DFT results

Calculations on Ta2Se3 (P21/m) (-1.5% biaxial strain in the (100) plane) with r2SCAN yield a cell parameter a of 6.660 Å, a lattice parameter b of 3.374 Å, a unit-cell edge length c of 9.131 Å, a D_calc of 9.987 g cm⁻³, an average distance from each atom to its closest neighbor of 2.568 Å and a minimum distance from Se to its nearest neighbors of 2.515 Å. Measurements on Ta2Se3 (P21/m) find a = 6.495, b = 3.408, c = 9.206 Å (cell quoted from ICSD 42982, on the paper's own axes). Measurements on unstrained Ta2Se3 (Mo2S3 type, P21/m) find a density of 10.04 g/cm³ (X-ray density, X-ray diffraction).
Calculations on Nb5Ru (Cmmm) with r2SCAN yield a cell parameter a of 4.612 Å, a lattice parameter b of 13.78 Å, a unit-cell edge length c of 3.230 Å, a D_calc of 9.150 g cm⁻³, an average distance from each atom to its closest neighbor of 2.775 Å and a minimum distance from Nb to its nearest neighbors of 2.758 Å.
Calculations on TiMo₃S₆Te₂ (P3m1, #156) (biaxially strained by +1.6% in the (0001) plane) with r²SCAN+D3(BJ) yield a cell parameter a of 3.350 Å, a unit-cell edge length c of 25.00 Å, a D_calc of 5.354 g cm⁻³, an average distance from each atom to its closest neighbor of 2.479 Å, a minimum distance from Te to its nearest neighbors of 2.709 Å and a longest Te–X distance (X = first-shell neighbor) of 2.713 Å.
With rev-vdW-DF2, we obtain for TaCoSe₂ (P2₁/c, #14) (pressurized to 6 GPa) a cell parameter a of 7.213 Å, a lattice parameter b of 5.924 Å, a unit-cell edge length c of 7.476 Å, a D_calc of 9.447 g cm⁻³, an average distance from each atom to its closest neighbor of 2.419 Å and a mean first-shell distance at the Se site of 2.543 Å.